Simulation summary

orthorhombic SnS [Pnma]
functional: HSE06 hybrid DFT
average volume per atom: 25.3 A^3/atom
experimental value: volume 24.19 Å³/atom (diffraction)